First-principles data

Within DFT-PBE, Lu4Cr3Ga16 (P4/mmm, no. 123) is found to have a lattice parameter along the a axis of 6.125 Å and a cell length c of 11.14 Å.

In2AlGaO6 (Cm, no. 8) (-0.75% (001) biaxial strain) was studied in DFT-PBEsol, where its lattice parameter along the a axis equals 12.83 Å, its b equals 3.178 Å, its cell length c equals 6.000 Å, its crystallographic density Dx equals 5.847 g/cm3, its mean nearest-neighbour distance equals 1.871 Å and its smallest first-neighbour distance of oxygen equals 1.765 Å.

Within DFT-PBE, ordered Sn0.5Ge0.25Si0.25 (Pmm2, no. 25) is found to have a lattice parameter along the a axis of 4.285 Å, a b of 4.346 Å, a cell length c of 6.191 Å, a crystallographic density Dx of 4.871 g/cm3, a mean nearest-neighbour distance of 2.586 Å and a smallest first-neighbour distance of germanium of 2.517 Å.

Within DFT-PBEsol, CdZnNb2S7 (C2, no. 5) (-1.5% (001) biaxial strain) is found to have a lattice parameter along the a axis of 7.349 Å, a b of 10.60 Å, a cell length c of 6.503 Å, a crystallographic density Dx of 3.890 g/cm3, a mean nearest-neighbour distance of 2.287 Å and a smallest first-neighbour distance of sulfur of 2.198 Å.

CdSnSeTe (Ima2, no. 46) was studied in DFT-r2SCAN, where its lattice parameter along the a axis equals 7.144 Å, its b equals 7.763 Å, its cell length c equals 8.464 Å, its crystallographic density Dx equals 6.194 g/cm3 and its mean nearest-neighbour distance equals 2.832 Å.

Ti3WSi8 (Amm2) was studied in DFT-PBE, where its lattice parameter along the a axis equals 7.158 Å, its b equals 3.526 Å, its cell length c equals 13.60 Å, its crystallographic density Dx equals 5.343 g/cm3, its mean nearest-neighbour distance equals 2.499 Å and its smallest first-neighbour distance of titanium equals 2.561 Å.

ordered Sn0.5Si0.5O2 (P2, no. 3) (ε_[010] = +1.5%, uniaxial) was studied in DFT-PBEsol, where its lattice parameter along the a axis equals 5.745 Å, its b equals 5.060 Å, its cell length c equals 9.295 Å, its crystallographic density Dx equals 3.889 g/cm3, its mean nearest-neighbour distance equals 1.716 Å and its smallest first-neighbour distance of tin equals 1.928 Å.

GaAlAsSb (P3m1, no. 156) was studied in DFT-PBEsol, where its lattice parameter along the a axis equals 4.175 Å, its cell length c equals 6.882 Å, its crystallographic density Dx equals 4.688 g/cm3, its mean nearest-neighbour distance equals 2.521 Å, its smallest first-neighbour distance of antimony equals 2.606 Å and its distance from Sb to its farthest first-shell neighbor equals 2.646 Å.

Within DFT-PBE, Mn5FeSn2 (Amm2, no. 38) (-2.4% (010) biaxial strain) is found to have a lattice parameter along the a axis of 4.198 Å, a b of 5.572 Å, a cell length c of 9.190 Å, a crystallographic density Dx of 8.776 g/cm3, a mean nearest-neighbour distance of 2.500 Å and a smallest first-neighbour distance of iron of 2.433 Å.

CsGaOSe (Pmm2, no. 25) (external pressure of 1.5 GPa) was studied in DFT-PBEsol, where its lattice parameter along the a axis equals 3.376 Å, its b equals 3.959 Å, its cell length c equals 7.224 Å, its crystallographic density Dx equals 5.119 g/cm3, its mean nearest-neighbour distance equals 2.269 Å and its smallest first-neighbour distance of selenium equals 2.405 Å.

As measured, NaTaO3 (perovskite, slightly distorted cubic, Pnma) has a = 3.88 Å (298 K, pseudocubic cell, on the paper's own axes). As measured, unstrained NaTaO3 (perovskite type, Pnma) has a density of 7.119 g/cm³ (X-ray cell volume). orthorhombic NaTaO3 (Pnma) (+1% uniaxial strain along [001]) was studied in DFT-PBE, where its lattice parameter along the a axis equals 5.566 Å, its b equals 7.860 Å, its cell length c equals 5.583 Å, its crystallographic density Dx equals 6.851 g/cm3, its mean nearest-neighbour distance equals 2.092 Å and its smallest first-neighbour distance of tantalum equals 1.996 Å.

YAlInN3 (P3m1, no. 156) was studied in DFT-PBEsol, where its lattice parameter along the a axis equals 3.232 Å, its cell length c equals 7.784 Å, its crystallographic density Dx equals 6.431 g/cm3 and its mean nearest-neighbour distance equals 2.235 Å.

As measured, unstrained Cu2O (cubic, Pn-3m) has a = 4.27 Å (300 K) and a density of 6 g/cm³ (298 K). Within DFT-PBEsol, cuprite dicopper oxide (+1.2% (111) biaxial strain) is found to have a lattice parameter along the a axis of 4.251 Å, a crystallographic density Dx of 6.193 g/cm3, a mean nearest-neighbour distance of 1.840 Å, a smallest first-neighbour distance of oxygen of 1.839 Å, a distance from O to its farthest first-shell neighbor of 1.842 Å and a strain perpendicular to the (111) plane of -2.309 %.

As measured, ZnTe (sphalerite, F-43m) at ambient pressure has a = 6.104 Å. As measured, ZnTe (zincblende, F-43m) at ambient pressure has a density of 5.6 g/cm³ (300 K). Within DFT-PBE, ZnTe (zinc telluride) (F-43m, no. 216) (external pressure of 1 GPa) is found to have a lattice parameter along the a axis of 6.136 Å, a crystallographic density Dx of 5.549 g/cm3, a mean nearest-neighbour distance of 2.657 Å, a smallest first-neighbour distance of zinc of 2.657 Å, a distance from Zn to its farthest first-shell neighbor of 2.657 Å and a relative volume change of -2.157 %.

In the lab, NiMnSb (F-43m) shows a = 5.93 Å (half-Heusler) and a density of 7530 kg/m³ (C1_b half-Heusler). half-Heusler NiMnSb was studied in DFT-PBEsol, where its lattice parameter along the a axis equals 5.819 Å, its crystallographic density Dx equals 7.933 g/cm3 and its mean nearest-neighbour distance equals 2.520 Å.

In the lab, unstrained GaSe (3-layer polytype, R3m) shows a = 3.75, c = 24 Å. In the lab, unstrained GaSe (hexagonal, layered) shows a density of 5.03 g/cm³. γ-gallium monoselenide (-1.5% (0001) biaxial strain) was studied in PBE+D3(BJ), where its lattice parameter along the a axis equals 3.717 Å, its cell length c equals 23.98 Å, its crystallographic density Dx equals 5.164 g/cm3, its mean nearest-neighbour distance equals 2.451 Å, its smallest first-neighbour distance of gallium equals 2.441 Å and its distance from Ga to its farthest first-shell neighbor equals 2.461 Å.

NaLaVO4 (I4mm, no. 107) (magnetic ordering: ferromagnetic) was studied in DFT-PBE, where its lattice parameter along the a axis equals 3.798 Å, its cell length c equals 12.26 Å, its crystallographic density Dx equals 5.198 g/cm3 and its mean nearest-neighbour distance equals 2.046 Å.

In experiments on Mg2As2O7 (C2/m), a = 6.567, b = 8.524, c = 4.739 Å (X-ray diffraction, on the paper's own axes). In experiments on unstrained Mg2As2O7 (thortveitite type, C2/m), the density is 4.004 g/cm³ (X-ray density). Within DFT-PBE, thortveitite-type magnesium diarsenate (ε_[100] = -2%, uniaxial) is found to have a lattice parameter along the a axis of 6.482 Å, a b of 8.729 Å, a cell length c of 4.857 Å, a crystallographic density Dx of 3.845 g/cm3, a mean nearest-neighbour distance of 1.777 Å and a smallest first-neighbour distance of arsenic of 1.706 Å.

Co3Pd (P-3m1, no. 164) (ε_[0001] = +1.5%, uniaxial) was studied in DFT-PBEsol, where its lattice parameter along the a axis equals 2.551 Å, its cell length c equals 33.17 Å, its crystallographic density Dx equals 10.06 g/cm3, its mean nearest-neighbour distance equals 2.480 Å, its smallest first-neighbour distance of cobalt equals 2.427 Å and its distance from Co to its farthest first-shell neighbor equals 2.646 Å.

Within DFT-PBE, GaAl2AsSb2 (P3m1, no. 156) is found to have a lattice parameter along the a axis of 4.288 Å, a cell length c of 10.50 Å, a crystallographic density Dx of 4.390 g/cm3 and a mean nearest-neighbour distance of 2.587 Å.

Within DFT-r2SCAN, a free-standing 2D crystal of WMoReS6 (uniaxial strain of +1.2% in the sheet plane, transverse to the shortest primitive vector) is found to have a lattice parameter along the a axis of 3.164 Å, a b of 17.00 Å, a mean nearest-neighbour distance of 2.389 Å, an out-of-plane distance between the outermost atoms of 3.123 Å, a smallest first-neighbour distance of tungsten of 2.408 Å and a distance from W to its farthest first-shell neighbor of 2.414 Å.

Y2Mn12As7 (P-3, no. 147) was studied in DFT-PBE, where its lattice parameter along the a axis equals 9.921 Å and its cell length c equals 3.665 Å.

LiNbWO6 (R3, no. 146) was studied in DFT-PBE, where its lattice parameter along the a axis equals 5.248 Å, its cell length c equals 13.73 Å, its crystallographic density Dx equals 5.774 g/cm3 and its mean nearest-neighbour distance equals 1.884 Å.

Within DFT-PBEsol, In3Ga2AlSb6 (Cm, no. 8) (+0.75% (001) biaxial strain) is found to have a lattice parameter along the a axis of 23.42 Å, a b of 4.511 Å, a cell length c of 7.721 Å, a crystallographic density Dx of 5.366 g/cm3, a mean nearest-neighbour distance of 2.715 Å and a smallest first-neighbour distance of aluminum of 2.667 Å.